compound	space group	system	expt.	functional	result
Ta3Co2Si2Te2	R3m, rhombohedral	-	-	r2SCAN+rVV10	density 9.24 g/cm³; energy above competing phases 187 meV/atom; cohesive energy 5.93 eV/atom; states at Fermi level 0.45 per eV per atom
CsTiTe2	C2/c, monoclinic	-	-	r2SCAN	volume 43 Å³/atom
VO2	I4/m, tetragonal	-	VO2 (P21/c): density = 4.68 g/cm³	r2SCAN+U	density 4.05 g/cm³; energy above competing phases 7 meV/atom
antifluorite Li2Po	-	-	-	DD-r2SCANH with spin-orbit coupling	theoretical band gap 2.6 eV
TlHgF3	Cmcm, orthorhombic	NSP calculation	-	r2SCAN+rVV10	volume 17 Å³/atom
β-PtO2	Pnnm	-	PtO2 (P-3m1): band gap = 1.8 eV (nanostructure, quoted from Jin et al.)	HSE06+D3	theoretical band gap 2.0 eV
FeMoO4F	C2/c	-	-	PBE+U	density 3.54 g/cm³
IrZn2In	Cmcm, orthorhombic	-	-	r2SCAN	energy of formation -0.2 eV/atom
CaV2O6	C2/m, monoclinic	NSP calculation	-	r2SCAN	shear modulus 43 GPa; Young's modulus 105 GPa
ScPd3Zn2	Cmmm, orthorhombic	-	-	r2SCAN	energy of formation -0.7 eV/atom
RhO(OH)	Pmn21, orthorhombic	-	-	PBE	energy of formation -0.9 eV/atom
Sc2Ni3B6	Cmmm, orthorhombic	-	-	PBE	net moment 0.0 μB/atom
SrB2O4	C2/c, monoclinic	-	-	r2SCAN+rVV10	net moment 0.0 μB/atom
ScVCrB6	Pmma, orthorhombic	-	-	PBE	energy of formation -0.7 eV/atom
Ti6SnBAs	P-6, hexagonal	NSP calculation	-	r2SCAN	volume 16 Å³/atom
CsRbAu2	Amm2, orthorhombic	-	-	r2SCAN	density 6.66 g/cm³; energy above competing phases 3 meV/atom; cohesive energy 2.41 eV/atom
CeTh2O6	P-3m1	temperature: 2400	-	PET-OMat	mean linear thermal expansion from 300 K to 2400 K in dynamics under a universal potential 17.0 10⁻⁶/K
Ca2FeZrO6	P21/c, monoclinic	-	-	r2SCAN+U	volume 12 Å³/atom
FeMo2O7	P63/m	-	-	r2SCAN+U	theoretical least direct gap 1.70 eV
BaPbBr4	P4/mmm	-	-	r2SCAN+rVV10	energy of formation -1.8 eV/atom
YCrTeO6	P-31c, trigonal	-	-	r2SCAN+U	volume 12 Å³/atom
Ca2Ga2O5	Ima2, orthorhombic	-	-	r2SCAN	bulk modulus 145 GPa
montroydite (HgO)	-	-	density = 11.1 g/cm³ (montroydite, orthorhombic, 277 K), cohesive energy = 401.32 kJ/mol, or 2.0797 eV per atom (enthalpy of atomisation at 298 K)	r2SCAN	density 10.74 g/cm³; cohesive energy 2.05 eV/atom
KNiFeF6	Pmmm, orthorhombic	element: Fe	-	PBEsol+U+V (U and V by linear response)	largest moment of an atom by PBEsol+U+V 3.95 μB
RbYTe2	R-3m, rhombohedral	-	-	PBE	volume 38 Å³/atom
La2O2Te	I4/mmm, tetragonal	-	-	r2SCAN	energy of formation -3.3 eV/atom
Ag2ZnGeTe4	I-4, tetragonal	-	-	r2SCAN+rVV10	shear modulus 16 GPa; Young's modulus 44 GPa
Cs2BaTe2	P-3m1	-	-	r2SCAN	volume 51 Å³/atom
P14Se6	P1	-	-	r2SCAN+D4	density 2.98 g/cm³; energy above competing phases 33 meV/atom
LaCoOs3B4	P-1	-	-	r2SCAN	density 12.09 g/cm³; energy above competing phases 3 meV/atom; cohesive energy 6.84 eV/atom; states at Fermi level 0.14 per eV per atom
CdTa2O6	Aea2	-	-	r2SCAN	net moment 0.0 μB/atom
PbMnTeO6	P312, trigonal	-	-	r2SCAN+rVV10	net moment 0.0 μB/atom